First-principles data

We ran LDA on CsKMgSe2 (P-4m2, No. 115) and found that its shear modulus (Hill average) is 9.66 GPa, its Young's modulus (Hill average) is 26.03 GPa, its elastic constant C11 is 39.47 GPa, its elastic constant C12 is 23.07 GPa and its elastic constant C13 is 20.24 GPa.
Experiment gives CoAl2O4 (Fd-3m) a band gap of 3.9 eV (powder, nanostructure, diffuse reflectance). We ran PBEsol on CoAl2O4 (Fd-3m) (+3.6% biaxial strain in the (001) plane) and found that its calculated band gap is 0.76 eV.